Calculated properties

formula & space group & system & theory & remark & result & measured \\
\hline
Pb5CdS6 & P-3m1 & neutral S vacancy (site 2 of 3), 36-atom cell & HSE06 & - & computed largest energy gap near the Fermi level 0.791 eV; computed energy separation between the highest filled and lowest empty states 0.791 eV & - \\
ordered CdSe$_{0.5}$Te$_{0.5}$ & Pmc2$_1$ & - & HISS & - & computed largest energy gap near the Fermi level 1.775 eV; computed energy separation between the highest filled and lowest empty states 1.775 eV & - \\
tetragonal SrHfO$_3$ & I4/mcm & $\mathrm{Sc_{Sr}}$ center, substitution level 1/6 & HISS & doubtful: the cell's symmetry or starting geometry may have kept it from a lower structure & computed largest energy gap near the Fermi level 4.115 eV; computed energy separation between the highest filled and lowest empty states 2.385 eV & undoped SrHfO3 (cubic perovskite, Pm-3m): band gap = 6.1 eV \\
chalcopyrite ZnSiP$_2$ & I$\bar{4}$2d & - & HSE06 & - & computed largest energy gap near the Fermi level 1.980 eV; computed energy separation between the highest filled and lowest empty states 1.980 eV & band gap = 2.07 eV (chalcopyrite, 298 K, pseudodirect, possibly indirect) \\
chalcopyrite CdSnP2 & I-42d & Bi substituting for P, 1 in 16 & HSE06 & - & computed largest energy gap near the Fermi level 0.889 eV; computed energy separation between the highest filled and lowest empty states 0.889 eV & undoped CdSnP2 (chalcopyrite, I-42d): band gap = 1.17 eV (298 K, direct) \\
Na$_3$Ca$_3$AlSb$_4$ & P6$_3$mc & - & DD-RSH-CAM & - & computed largest energy gap near the Fermi level 1.161 eV; computed energy separation between the highest filled and lowest empty states 1.161 eV & - \\
In$_7$PbO$_{12}$ & P1 & middle dopant pair & HSE06 & - & computed largest energy gap near the Fermi level 1.269 eV; computed energy separation between the highest filled and lowest empty states 1.269 eV & - \\
Ruddlesden-Popper K$_3$Ni$_2$F$_7$ & - & $\mathrm{Ba_{K}}$ center (9-fold site), substitution level 1/6 & r2SCAN & not the ground state & computed largest energy gap near the Fermi level 1.767 eV; computed energy separation between the highest filled and lowest empty states 0.000 eV & - \\
kesterite Cu$_2$ZnSnSe$_4$ & I$\bar{4}$ & $\mathrm{Ge_{Sn}}$ center, substitution level 1/4 & OFR2 & - & computed largest energy gap near the Fermi level 0.297 eV & undoped Cu2ZnSnSe4 (tetragonal (kesterite or stannite), I-4): band gap = 0.95 eV (300 K, spectroscopic ellipsometry) \\
Ba2AlTaO6 & Fm-3m & - & r2SCAN & - & computed largest energy gap near the Fermi level 4.138 eV; computed energy separation between the highest filled and lowest empty states 4.138 eV & - \\
Ga$_3$N$_2$P & P31m & - & HSE06 & - & computed largest energy gap near the Fermi level 1.141 eV; computed energy separation between the highest filled and lowest empty states 1.141 eV & - \\
Pb$_2$SnSTe$_2$ & P3m1 & $\mathrm{Br_{Te}}$ center (next to 6 Pb), substitution level 1/8 & TASK & doubtful: the cells may differ in a second way, such as a distortion that only some of them made, so their differences needn't come from the stated change & computed largest energy gap near the Fermi level 1.078 eV; computed energy separation between the highest filled and lowest empty states 0.000 eV & - \\
orthorhombic SnS & Pnma & $\mathrm{Ir_{Sn}}$ center, substitution level 1/16 & PBE0-1/3 & - & computed largest energy gap near the Fermi level 2.136 eV; computed energy separation between the highest filled and lowest empty states 2.136 eV; M$_{tot}$ per cell 1 μB; maximum local spin moment 0.600 μB & undoped SnS (Pnma): band gap = 1.1 eV \\
ordered Sn$_{0.25}$Ge$_{0.75}$Se$_{0.25}$Te$_{0.75}$ & R3m & $\mathrm{V_{Te}}^{0}$ center (next to 6 Ge), 32 atoms per supercell & TASK & - & computed largest energy gap near the Fermi level 0.641 eV; computed energy separation between the highest filled and lowest empty states 0.641 eV & - \\
In$_7$NP$_3$As$_3$ & Imm2 & $\mathrm{Ti_{In}}$ center (site 7 of 7), substitution level 1/14 & PBE0 & doubtful: a hybrid seldom loses a moment, so this one has probably kept a false state from its start & computed largest energy gap near the Fermi level 0.330 eV; computed energy separation between the highest filled and lowest empty states 0.000 eV; M$_{tot}$ per cell 0.000 μB; maximum local spin moment 0.000 μB & - \\
Ti$_3$GeO$_8$ & P2 & - & PBEsol+U & - & computed largest energy gap near the Fermi level 2.455 eV; computed energy separation between the highest filled and lowest empty states 2.455 eV & - \\
ordered In$_{0.5}$Ga$_{0.5}$N & P$\bar{4}$m2 & $\mathrm{O_{N}}$ center (next to 4 In), substitution level 1/16 & r2SCAN & - & computed largest energy gap near the Fermi level 0.398 eV; computed energy separation between the highest filled and lowest empty states 0.000 eV & In0.5Ga0.5N (alloy, wurtzite, P63mc): band gap = 1.75 eV (film, 295 K, optical absorption) \\
Pb5S2Se3 & Immm & neutral Pb vacancy (next to 2 S and 4 Se), 30-atom cell & mBEEF & - & computed largest energy gap near the Fermi level 1.030 eV; computed energy separation between the highest filled and lowest empty states 0.000 eV & - \\
Y3O4Cl & Cmcm & neutral Cl vacancy, 32-atom cell & mBEEF & - & computed largest energy gap near the Fermi level 2.763 eV; computed energy separation between the highest filled and lowest empty states 0.288 eV & - \\
SrB$_2$MnO$_6$ & R$\bar{3}$ & - & TPSS & - & computed largest energy gap near the Fermi level 2.007 eV; computed energy separation between the highest filled and lowest empty states 2.007 eV & - \\
Cd2OS & P3m1 & - & HSE12 & - & computed largest energy gap near the Fermi level 0.957 eV; computed energy separation between the highest filled and lowest empty states 0.957 eV & - \\
pyroxene-type BiGaO$_3$ & - & $\mathrm{Zr_{Bi}}$ center, substitution level 1/8 & HSE06 & - & computed largest energy gap near the Fermi level 1.679 eV; computed energy separation between the highest filled and lowest empty states 0.978 eV; M$_{tot}$ per cell 1 μB; maximum local spin moment 0.119 μB & - \\
In$_2$GaP$_2$As & Cm & $\mathrm{V_{In}}^{0}$ center (site 1 of 4), 36 atoms per supercell & RS-DDH & - & computed largest energy gap near the Fermi level 0.453 eV; M$_{tot}$ per cell 3 μB; maximum local spin moment 0.278 μB & - \\
P2S5 & C2/c & - & HSE06+D3 & - & computed largest energy gap near the Fermi level 2.769 eV; computed energy separation between the highest filled and lowest empty states 2.769 eV & - \\